We ran MACE-MPA-0 (machine-learned potential) on rhombohedral GeTiN2 (space group R-3m) and found that its volume is 11.9 Å³/atom.
When wurtzite AlSb (space group P63mc) is calculated with PBE, the shear modulus (Hill average) is 28.48 GPa, the Young's modulus (Hill average) is 71.76 GPa, the elastic constant C13 is 23.32 GPa, the elastic constant C33 is 105.5 GPa and the elastic constant C44 is 23.15 GPa. Measurements on AlSb (F-43m) find a shear modulus of 31.9 GPa. Measurements on AlSb (zincblende, F-43m) find a Young's modulus of 79.4 GPa (isotropic polycrystal average).
We ran revPBE on cubic CuLi2Sb (space group F-43m) (+2% biaxial strain in the (001) plane, other dimensions held) (remark: without LO-TO splitting) and found that its highest zone-center phonon frequency is 326 cm-1.
We ran PBE on monoclinic NiPt3Ge2Si2 (space group Pm) (-1.5% biaxial strain in the (001) plane) and found that its density of states within about 0.2 eV of the Fermi level is 0.301 states/eV per atom, its energy relative to the unstrained cell is 5.343 meV/atom and its mean in-plane stress, positive in tension is -3.675 GPa.
When Zn2SSe (space group P3m1) (at 0.5 GPa) is calculated with HSE06, the calculated band gap is 2.77 eV.
When orthorhombic Ni6Pt3Fe2Mn (space group Pmm2) (+2.4% biaxial strain in the (100) plane) is calculated with LAK, the net magnetic moment is 1.35 μB/atom.
We ran PBEsol on MoSnSi (space group P3212) (-1% biaxial strain in the (0001) plane) and found that its lowest optical phonon at the zone centre (negative if imaginary) is 108.3 cm⁻¹.
We ran PBE+D3(BJ) on trigonal MgB2H8 (space group P-3m1) and found that its calculated band gap is 4.73 eV.